Simulation summary

Nb-Rh-Ga-Bi compound Nb2Rh2GaBi (space group I-42d) / DFT (r2SCAN) / θD from elastic constants: 319.0 K
Ca2CdO3 (space group C2/c) / mTASK (remark: doubtful) / directional harmonic mean hole mass ⟨1/mh*⟩⁻¹: 1.682 m₀
Pt-Ni-Pb compound Pt2Ni3Pb4 (space group P3m1), -1.5% biaxial strain in the (0001) plane / r2SCAN+SOC / volume per atom: 18.5 Å3/atom
BaCu2S2 (space group I4/mmm), -1.5% uniaxial strain along [110] / PET-MAD-S 1.6 (machine-learned potential) (remark: without LO-TO splitting) / highest Γ-point phonon frequency: 298 1/cm
Fe-Co-Ni compound Fe5CoNi (space group Cm), -3% biaxial strain in the (100) plane / optB88-vdW / total magnetic moment per atom: 2.19 μ_B/atom
MnSnPb (space group Ima2) / PET-OMat-S (machine-learned potential) (remark: without LO-TO splitting) / highest Γ-point phonon frequency: 191 1/cm
Ba-Mg-In-Ga compound Ba3Mg3In2Ga (space group P-62m) / hybrid DFT (HSE06) / volume per atom: 32.9 Å3/atom
Rh-Cu compound Rh3Cu7 (space group Cm) / hybrid DFT (HSE06) / DOS near EF (about ±0.2 eV): 0.403 states/eV per atom
Al3GaInY2P7 (space group Cm) / DFT (r2SCAN) (remark: doubtful) / effective mass of electrons: 0.52 m₀
Rh2Ga2Sn (space group P-3m1) / DFT (r2SCAN) / volume per atom: 16.9 Å3/atom
Hf-Nb-Cu compound Hf3NbCu4 (space group P4/mmm) / HLE17 (remark: doubtful) / maximum site-projected spin moment: 0.580 Bohr magnetons
FeS2 (space group Pnnm), on the lattice of FeSe2 / DFT (PBEsol) (remark: without LO-TO splitting) / highest Γ-point phonon frequency: 357 1/cm; vs experiment: unstrained FeS2 (pyrite, cubic, Pa-3): highest zone-centre phonon = 430 cm⁻¹ (single crystal, 300 K, micro-Raman)